Simulation summary

CuAuIn2Te4 in I-4 by DFT-HSE06 => calculated VBM–CBM gap 0.6 eV
CdAl2Se4 in P-42m, in the CuAl2Se4 lattice by DFT-HSE06 => calculated VBM–CBM gap 3.0 eV [expt.: unstrained CdAl2Se4 (I-4): band gap 3.08 eV (13 K, optical energy gap)]
Si3Ge2Sn in I-4m2 by DFT-PBEsol => lowest q = 0 optical phonon frequency ν_opt (minus sign if imaginary) 60.52 1/cm, κl,avg (300 K) 22.90 W m⁻¹ K⁻¹, κL (⊥ c, 300 K) 26.65 W m⁻¹ K⁻¹, directionally averaged lattice thermal conductivity at 300 K without isotope scattering 25.09 W m⁻¹ K⁻¹
fluorite-type PtAl2, -3.6% axial strain in the [001] direction by OFR2 => density of electronic states g(E) within roughly 0.2 eV on either side of the Fermi level 0.393 states/eV per atom, average electron speed at the Fermi level 9.777 10⁵ m/s, strain energy 7.140 meV atom⁻¹, uniaxial stress (tension positive) -3.892 GPa